Computed values

Task: estimate the MACE-MPA-0+D3(BJ) (machine-learned potential) result for a nanosheet of In$_2$S$_2$Se (R$\bar{3}$m, rhombohedral) (1-layer).
Answer: formation energy from the elements -0.56 eV/atom

Q: What does PBEsol give for Fe$_8$CoNi (P3m1, trigonal)?
A: The formation energy from the elements is 0.00 eV/atom.

Q: What does LDA give for Mg3ZnBi2Sb2N8 (P1) (remark: doubtful: it includes the strain energy of another functional's geometry)?
A: The formation energy from the elements is -0.30 eV/atom.

Task: estimate the MS-PBEl result for CsKNa$_2$Te$_2$ (P$\bar{3}$m1, trigonal) (remark: doubtful: it includes the strain energy of another functional's geometry).
Answer: formation energy from the elements -1.04 eV/atom

Task: estimate the r²SCAN result for InGa$_2$AlP$_4$ (P3m1, trigonal).
Answer: formation energy from the elements -0.51 eV/atom

Task: estimate the rev-vdW-DF2 result for CaSc$_2$Pt$_3$ (P4/mmm, tetragonal) (remark: doubtful: it includes the strain energy of another functional's geometry).
Answer: formation energy from the elements -1.16 eV/atom

Task: estimate the WC result for LaY$_5$As$_5$P (Cm, monoclinic) (remark: doubtful: it includes the strain energy of another functional's geometry).
Answer: formation energy from the elements -1.62 eV/atom

Task: estimate the LDA result for InAl3As2Sb2 (P3m1) (remark: doubtful: it includes the strain energy of another functional's geometry).
Answer: formation energy from the elements -0.20 eV/atom

Task: estimate the LDA result for Cd$_3$Y$_3$PtCu$_2$ (P$\bar{6}$2m, hexagonal) (remark: doubtful: it includes the strain energy of another functional's geometry).
Answer: formation energy from the elements -0.45 eV/atom

Q: What does PET-OMat-S+D3(BJ) (machine-learned potential) give for MgCdZn$_3$Te$_5$ (R3m, rhombohedral)?
A: The formation energy from the elements is -0.45 eV/atom.

Task: estimate the HSE06 result for Cs$_2$InCrI$_2$Cl$_4$ (I4/mmm, tetragonal).
Answer: formation energy from the elements -1.46 eV/atom

Q: What does PBEsol give for ordered Sn$_{0.5}$Ge$_{0.5}$Te (Cm, monoclinic)?
A: The formation energy from the elements is -0.19 eV/atom.

Q: What does SCAN+rVV10 give for zinc silicate-V (remark: doubtful: it includes the strain energy of another functional's geometry)?
A: The formation energy from the elements is -2.25 eV/atom.
Measurements on Zn2SiO4 (R-3) find a formation enthalpy of -1636.7 kJ/mol (298 K).

Task: estimate the PBEsol result for Pb$_3$PdO$_4$ (I4/mmm, tetragonal).
Answer: formation energy from the elements -0.76 eV/atom

Task: estimate the r²SCAN result for HfFeNiSi$_2$ (I$\bar{4}$m2, tetragonal).
Answer: formation energy from the elements -0.60 eV/atom

Q: What does r²SCAN give for Sc$_2$Co$_3$Al (R$\bar{3}$m, rhombohedral) (remark: doubtful: it includes the strain energy of another functional's geometry)?
A: The formation energy from the elements is -0.30 eV/atom.

Task: estimate the SevenNet-l3i5 (machine-learned potential) result for Zr4Zn6Al3Sn3 (Fmmm).
Answer: formation energy from the elements -0.39 eV/atom

Task: estimate the rVV10 result for Sn$_2$PtS$_6$ (C2/m, monoclinic).
Answer: formation energy from the elements -0.51 eV/atom

Q: What does r2SCAN+rVV10 give for Co$_3$Cu$_4$ (Imm2, orthorhombic) (remark: doubtful: it includes the strain energy of another functional's geometry)?
A: The formation energy from the elements is 0.12 eV/atom.

Task: estimate the r2SCAN+D3(BJ)-ATM result for InAlTe$_3$ (Cc, monoclinic).
Answer: formation energy from the elements -0.48 eV/atom

Q: What does LDA give for BaSrSi (Pnma) (remark: doubtful: it includes the strain energy of another functional's geometry)?
A: The formation energy from the elements is -0.49 eV/atom.

Q: What does SevenNet-l3i5+D3(BJ) (machine-learned potential) give for BaSr4Au2O8 (I4/mmm)?
A: The formation energy from the elements is -2.06 eV/atom.

Task: estimate the r2SCAN+D3(BJ)-ATM+SOC result for CaMgAg$_4$Au (I$\bar{4}$m2, tetragonal).
Answer: formation energy from the elements -0.27 eV/atom

Q: What does HSE06 give for Sr3Bi2 (R-3c)?
A: The formation energy from the elements is -0.98 eV/atom.

Task: estimate the r²SCAN result for MnNi$_4$Ge$_6$ (I$\bar{4}$2m, tetragonal).
Answer: formation energy from the elements -0.08 eV/atom

Q: What does LDA give for Sc2Sb (P4/nmm) (remark: doubtful: it includes the strain energy of another functional's geometry)?
A: The formation energy from the elements is -0.84 eV/atom.

Q: What does r²SCAN give for Cs$_4$OBr$_2$ (I4/mmm, tetragonal)?
A: The formation energy from the elements is -1.69 eV/atom.

Task: estimate the r²SCAN result for CaMgTeSO$_8$ (P3m1, trigonal).
Answer: formation energy from the elements -1.93 eV/atom

Q: What does r2SCAN+SOC give for Cu$_3$AuAg$_2$In$_4$Sn$_2$ (Fmm2, orthorhombic) (remark: doubtful: it includes the strain energy of another functional's geometry)?
A: The formation energy from the elements is -0.03 eV/atom.

Task: estimate the r²SCAN result for NbRuCoAg (Pmmm, orthorhombic).
Answer: formation energy from the elements 0.13 eV/atom

Q: What does PET-OMAD-S (machine-learned potential) give for RbSb (P2$_1$2$_1$2$_1$, orthorhombic)?
A: The formation energy from the elements is -0.42 eV/atom.
Measurements on RbSb (P212121) find a formation enthalpy of -100 kJ/mol (298.15 K, National Bureau of Standards selected value).

Task: estimate the HSE06 result for MgIrP (P$\bar{6}$2m, hexagonal) (remark: doubtful: it includes the strain energy of another functional's geometry).
Answer: formation energy from the elements -0.75 eV/atom